GGA-PBEsol gives MoSi2-type Hf2Cu [I4/mmm] a density of states within about 0.2 eV of the Fermi level of 0.512 states/eV per atom and a mean Fermi velocity of 3.866 10⁵ m/s. GGA-PBEsol predicts that CeCu2SiGe [I4mm] (remark: doubtful) has a density of states within about 0.2 eV of the Fermi level of 1.162 states/eV per atom and a spin polarisation near the Fermi level of 64.11 %. PBE+D3(BJ) gives the (001) surface of tetragonal LaC2 [I4/mmm] (16.3 Å film) a density of states within about 0.2 eV of the Fermi level of 0.374 states/eV per atom. GGA-PBEsol predicts that ThCr2Si2-type LaCo2P2 [I4/mmm] has a density of states within about 0.2 eV of the Fermi level of 0.748 states/eV per atom, a spin polarisation near the Fermi level of 37.11 % and a largest spin moment on one atom of 0.398 μB. Experimentally, it has an ordered moment of 0.4 μB (tetragonal, for Co).